crystal; space group; system; experiment; theory; atomic volume [Å³/atom]
barium cerium nitride BaCeN2; P63/mmc, no. 194; -; -; DFT (r2SCAN); 18.4
lithium barium oxide Li2BaO2; Pnma, no. 62; -; -; DFT (r2SCAN); 12.5
gold zirconium nitride AuZr5N3; P4/mmm, no. 123; -; -; DFT (r2SCAN); 15.1
ZrSiTe (zirconium silicon telluride); P4/nmm, no. 129; -; volume = 21.66 Å³/atom (295 K, diffraction); optB88-vdW; 22.6
gamma-cuprous chloride; -; -; volume = 19.90 Å³/atom (diffraction); r²SCAN+rVV10; 18.9
Gd3Y2Pt2Pb intermetallic; C2/m, no. 12; -; -; DFT (r2SCAN); 26.5
cubic Laves phase SrPd2; Fd-3m; -; volume = 19.97 Å³/atom (diffraction); DFT (r2SCAN); 20.2
KLa3P2Te2; R-3m, no. 166; -; -; r²SCAN+rVV10; 32.4
Li13Ta4O16F; I4/m, no. 87; -; -; r²SCAN+rVV10; 8.8
NiBe4Al intermetallic; F-43m, no. 216; -; -; DFT (r2SCAN); 9.0
TlAlSiS4; I222; -; -; hybrid DFT (HSE06); 27.2
Pt2O3F2; I41, no. 80; no spin; -; DFT (r2SCAN); 14.8
actinium palladium silicide AcPdSi3; I4mm, no. 107; -; -; DFT (r2SCAN); 19.3
HfZrSe; P4/nmm; -; -; r²SCAN+rVV10; 20.8
GdScCBr; R3m; -; -; DFT (r2SCAN); 19.3
calcium gold sulfide CaAu2S2; I41/amd, no. 141; -; -; DFT (r2SCAN); 22.3